Computed values

Experimentally, unstrained BiCrO3 (C2/c) has an ordered moment of 2.55 μB (for Cr, by neutron diffraction). PBEsol predicts that BiCrO3 (space group R32) (-3% uniaxial strain along [0001]) has a maximum spin magnetic moment on a single atom of 2.359 μ_B, a strain-induced change in total energy of 2.112 meV/atom and a stress along the uniaxial loading direction (positive for tension) of -1.718 GPa.

PBE gives rhombohedral Gd2MnAlO6 (space group R-3) (at 8 GPa) a maximum spin magnetic moment on a single atom of 6.790 μ_B.